MnFe₃Co₄ (Im-3m, cubic), compare: elements; DFT (LDA); LDA equilibrium volume: 10.67 Å³/atom; energy of formation ΔEf (DFT-LDA): 0.119 eV atom⁻¹; largest atomic magnetic moment in the local density approximation: 2.71 Bohr magnetons
Al₂CS (I-42d, tetragonal), compare: mixture; DFT (LDA); LDA equilibrium volume: 14.84 Å³/atom; energy of formation ΔEf (DFT-LDA): -0.612 eV atom⁻¹
KMgBi (P4/nmm, tetragonal), compare: elements; DFT (LDA); LDA equilibrium volume: 31.32 Å³/atom; energy of formation ΔEf (DFT-LDA): -0.548 eV atom⁻¹
rock-salt TiN (Fm-3m), compare: elements; DFT (LDA); LDA equilibrium volume: 9.07 Å³/atom; energy of formation ΔEf (DFT-LDA): -2.147 eV atom⁻¹; vs experiment: volume = 9.49 Å³/atom (diffraction), formation enthalpy = -1.74 eV/atom (NaCl type, 298 K)